Simulation summary

- MgZnSSe [P6_3mc], under an applied pressure of 4 GPa: GGA-PBEsol (remark: doubtful: the pseudopotential, basis or grid may have caused an error) lowest q = 0 optical phonon frequency ν_opt (minus sign if imaginary) 27.41 cm-1
- N2O [Pnma]: LDA lowest q = 0 optical phonon frequency ν_opt (minus sign if imaginary) 40.79 cm-1
- CdSe [Fm-3m], +2.4% (110) biaxial strain, out-of-plane dimension fixed: PET-MAD-S 1.6 (machine-learned potential) lowest q = 0 optical phonon frequency ν_opt (minus sign if imaginary) 59.85 cm-1
- Ta5NbC3 [P3m1]: MACE-MPA-0 (machine-learned potential) lowest q = 0 optical phonon frequency ν_opt (minus sign if imaginary) 49.83 cm-1
- Fe2AlSi [P4/mmm], -3.6% (100) biaxial strain, out-of-plane dimension fixed: GGA-PBEsol lowest q = 0 optical phonon frequency ν_opt (minus sign if imaginary) 250.1 cm-1
- BaCrF6 [R-3m], at 8 GPa: CHGNet 0.3.0 (machine-learned potential) lowest q = 0 optical phonon frequency ν_opt (minus sign if imaginary) -75.88 cm-1
- Ta2MoCN2 [Pm]: MACE-MPA-0 (machine-learned potential) (remark: doubtful: it relaxed to a cell whose proportions differ from the given one's by over 8%) lowest q = 0 optical phonon frequency ν_opt (minus sign if imaginary) 73.32 cm-1
- Sn5GeSi4C2 [Cm], -2% (001) biaxial strain: GGA-PBEsol lowest q = 0 optical phonon frequency ν_opt (minus sign if imaginary) 49.53 cm-1
- CuTl2PSe2 [I-4m2]: PET-OMat-S (machine-learned potential) (remark: metallic, and in good metals electrons carry most of the heat; the lattice part leaves out scattering by electrons, so may be too high) lowest q = 0 optical phonon frequency ν_opt (minus sign if imaginary) 35.67 cm-1, κl,avg (300 K) 5.192 W/m·K, κL (⊥ c, 300 K) 5.706 W/m·K, isotopically pure lattice thermal conductivity κ_pure at 300 K, averaged over x, y and z 5.214 W/m·K
- BaPbBO3Br [P3], +1.2% biaxial strain in the (0001) plane: GGA-PBEsol lowest q = 0 optical phonon frequency ν_opt (minus sign if imaginary) 54.08 cm-1, orientationally averaged electronic relative permittivity εr,∞ 3.446, zero-frequency electronic refractive index (directional average) 1.856, optical birefringence (extraordinary minus ordinary) -0.034
- HfAuZn4 [P6/mmm]: SevenNet-0 (machine-learned potential) lowest q = 0 optical phonon frequency ν_opt (minus sign if imaginary) 46.06 cm-1
- low-pressure Mg3BN3, -0.8% (10-10) biaxial strain: GGA-PBEsol lowest q = 0 optical phonon frequency ν_opt (minus sign if imaginary) 43.83 cm-1
- W2SnS3Se3 [Cm], +1.6% (001) biaxial strain, out-of-plane dimension fixed: r2SCAN+D3(BJ) lowest q = 0 optical phonon frequency ν_opt (minus sign if imaginary) 45.54 cm-1
- anatase (TiO2), -1% (100) biaxial strain: r²SCAN lowest q = 0 optical phonon frequency ν_opt (minus sign if imaginary) 147.2 cm-1, κl,avg (300 K) 12.41 W/m·K, κL (⊥ c, 300 K) 14.94 W/m·K, c-axis lattice thermal conductivity at 300 K 7.346 W/m·K, isotopically pure lattice thermal conductivity κ_pure at 300 K, averaged over x, y and z 12.46 W/m·K; vs observed: TiO2 (I41/amd): thermal conductivity = 13.9 W/(m K) (film, 345 nm, in the basal plane, 295 K, beam-offset time-domain thermoreflectance), thermal conductivity = 4.3 W/(m K) (film, 345 nm, along c, 295 K, time-domain thermoreflectance); TiO2 (anatase, I41/amd): thermal conductivity = 5.7 W/(m K) (300 nm polycrystalline sputtered film, through-thickness, electrical conductivity below 3 S/m, pulsed light heating thermoreflectance)
- In2SnPb [I-4m2]: HSE lowest q = 0 optical phonon frequency ν_opt (minus sign if imaginary) 58.93 cm-1
- Ti2WPt [Fm-3m]: EAM (force field) lowest q = 0 optical phonon frequency ν_opt (minus sign if imaginary) 134.6 cm-1
- LaZnSi [P6_3/mmc]: HSE lowest q = 0 optical phonon frequency ν_opt (minus sign if imaginary) 103.0 cm-1
- CH5NO2 [Pc], at 2 GPa: r2SCAN+D3(BJ) lowest q = 0 optical phonon frequency ν_opt (minus sign if imaginary) 53.87 cm-1
- Sr3Bi2S4Te2 [R-3m]: HSE06+D3(BJ) lowest q = 0 optical phonon frequency ν_opt (minus sign if imaginary) 26.24 cm-1
- ZrTi2CuIn2 [I4/mmm]: MACE-MPA-0 (machine-learned potential) lowest q = 0 optical phonon frequency ν_opt (minus sign if imaginary) 51.15 cm-1
- BaCaAg2Te2F2 [P4mm], under an applied pressure of 2 GPa: r²SCAN lowest q = 0 optical phonon frequency ν_opt (minus sign if imaginary) 53.29 cm-1, orientationally averaged electronic relative permittivity εr,∞ 5.978, zero-frequency electronic refractive index (directional average) 2.445
- Sc3S2 [R-3m]: PET-OMat-S (machine-learned potential) lowest q = 0 optical phonon frequency ν_opt (minus sign if imaginary) 131.6 cm-1
- sphalerite ZnSe, uniaxial [111] strain of -1.5%: GGA-PBEsol lowest q = 0 optical phonon frequency ν_opt (minus sign if imaginary) 211.4 cm-1, κl,avg (300 K) 19.91 W/m·K, κL (⊥ c, 300 K) 19.32 W/m·K, c-axis lattice thermal conductivity at 300 K 21.11 W/m·K, isotopically pure lattice thermal conductivity κ_pure at 300 K, averaged over x, y and z 20.96 W/m·K; vs observed: unstrained ZnSe (F-43m): thermal conductivity = 18 W/(m K) (polycrystal, CVD), thermal conductivity = 18 W/(m K) (300 K, CVD material); unstrained ZnSe (cubic, F-43m): thermal conductivity = 18 W/(m K) (single crystal)
- RuIrAu2 [I-4m2]: LDA lowest q = 0 optical phonon frequency ν_opt (minus sign if imaginary) 114.0 cm-1
- Mg3MoP4 [Pmn21]: PET-OMAD-S (machine-learned potential) lowest q = 0 optical phonon frequency ν_opt (minus sign if imaginary) 48.37 cm-1
- VTiCN [P4/nmm]: GGA-PBEsol lowest q = 0 optical phonon frequency ν_opt (minus sign if imaginary) 191.5 cm-1, ab-plane electron-phonon resistivity at 300 K 28.00 uOhm cm, ρph(300 K) along c 54.49 uOhm cm, EPC constant λ 0.986, conduction-electron mean free path at 300 K 2.340 nm
- Ca3AlN3 [P4/mmm], +2% uniaxial strain along [001]: WC lowest q = 0 optical phonon frequency ν_opt (minus sign if imaginary) 117.6 cm-1
- Zn5SeTe4 [I-4m2]: PET-OMat-S (machine-learned potential) lowest q = 0 optical phonon frequency ν_opt (minus sign if imaginary) 39.81 cm-1, κl,avg (300 K) 8.898 W/m·K, κL (⊥ c, 300 K) 9.927 W/m·K, isotopically pure lattice thermal conductivity κ_pure at 300 K, averaged over x, y and z 9.135 W/m·K
- In3P2N [I-4m2]: GGA-PBEsol lowest q = 0 optical phonon frequency ν_opt (minus sign if imaginary) 55.75 cm-1, κl,avg (300 K) 23.37 W/m·K, κL (⊥ c, 300 K) 25.54 W/m·K, isotopically pure lattice thermal conductivity κ_pure at 300 K, averaged over x, y and z 23.44 W/m·K
- delafossite YCuO2 [R-3m]: GGA-PBEsol lowest q = 0 optical phonon frequency ν_opt (minus sign if imaginary) 121.3 cm-1, orientationally averaged electronic relative permittivity εr,∞ 5.027, zero-frequency electronic refractive index (directional average) 2.242, optical birefringence (extraordinary minus ordinary) -0.137
- ZrMo2NbN4 [P4/mmm]: SevenNet-0 (machine-learned potential) lowest q = 0 optical phonon frequency ν_opt (minus sign if imaginary) -225.5 cm-1
- ordered Si0.5Ge0.125Sn0.375 [Pmm2], -0.8% (010) biaxial strain: MACE-MPA-0 (machine-learned potential) lowest q = 0 optical phonon frequency ν_opt (minus sign if imaginary) 63.52 cm-1